Calculated properties

Formula, Space group, Case, Functional, Remark, Result, observed
Ti3Pt2NiSi3, Imm2, "(010) surface, 12.2 Å film", PBEsol, -, valence band maximum below the vacuum level 4.5 eV, -
Sc2TiSnN, No. 123, -, BEEF-vdW, -, DOS within ~0.4 eV of EF 0.832 states/eV per atom, -
TaMoN, No. 129, "lithium-on-molybdenum substitution (Li_Mo), on 1 of 8 sublattice sites", PBEsol+DMFT, -, largest paramagnetic-state d-shell local moment at long times 0.086 Bohr magnetons; largest equal-time local magnetic moment of any d shell 1.731 Bohr magnetons, -
Hf4BiAsP2, No. 187, -, r2SCAN, -, DOS within ~0.4 eV of EF 0.259 states/eV per atom, -
Nb3Ni2, No. 139, "(110) surface plane, 9.0 Å slab", PBEsol, -, work function 4.5 eV, -
Ruddlesden–Popper Ca3Mn2O7, No. 36, "rhenium-on-manganese substitution (Re_Mn), on 1 of 8 sublattice sites", HSE06, not the ground state, calculated largest gap near EF 0.455 eV; calculated gap between the highest occupied and lowest unoccupied levels 0.000 eV; total magnetic moment per cell 24 Bohr magnetons; largest on-site spin moment 3.334 Bohr magnetons, "undoped Ca3Mn2O7 (Cmc21): band gap = 1.29 eV (polycrystal, 295 K, diffuse reflectance)"
K3Sb2, No. 15, -, PET-OMAD-S (machine-learned potential), -, formation energy -0.4 eV/atom, -
MgCu2SiS3Se, No. 8, "chlorine-on-sulfur substitution (Cl_S) (site 1 of 2), on 1 of 15 sublattice sites", HSE06, -, energy of substitution 1.3 eV, -
Sc4GeTe4, No. 12, "antimony-on-tellurium substitution (Sb_Te) (4-fold site), on 1 of 24 sublattice sites", PBEsol, -, DOS within ~0.4 eV of EF 0.230 states/eV per atom, -
LiHAlPO5, No. 2, "neutral lithium on the aluminum site (Li_Al) (site 1 of 2), 36-atom host supercell", LDA, -, total magnetic moment per cell 2.001 Bohr magnetons; largest on-site spin moment 0.158 Bohr magnetons, -
CsCdTlCl6, No. 149, "(11-20) surface plane, 10.2 Å slab", r²SCAN+D3(BJ)-ATM, -, calculated band gap 2.3 eV, -
Sr4Ag, No. 87, -, HSE06, doubtful: it includes the strain energy of another functional's geometry, formation energy -0.1 eV/atom, -
NiAu2Zn, No. 123, "neutral gold vacancy defect (Vac_Au), 32-atom host supercell", HSE12s, -, DOS within ~0.4 eV of EF 0.261 states/eV per atom, -
Fe3S, No. 82, "(100) surface plane, 8.9 Å slab", PBEsol+DMFT, -, largest paramagnetic-state d-shell local moment at long times 2.358 Bohr magnetons; largest equal-time local magnetic moment of any d shell 2.625 Bohr magnetons, -
SrLaCuTe3, No. 2, -, RS-DDH, -, calculated largest gap near EF 1.196 eV; calculated gap between the highest occupied and lowest unoccupied levels 1.196 eV, -
PtNiAgAl3, No. 156, "(11-20) surface plane, 5.8 Å slab", HSE06, -, calculated band gap 0.0 eV, -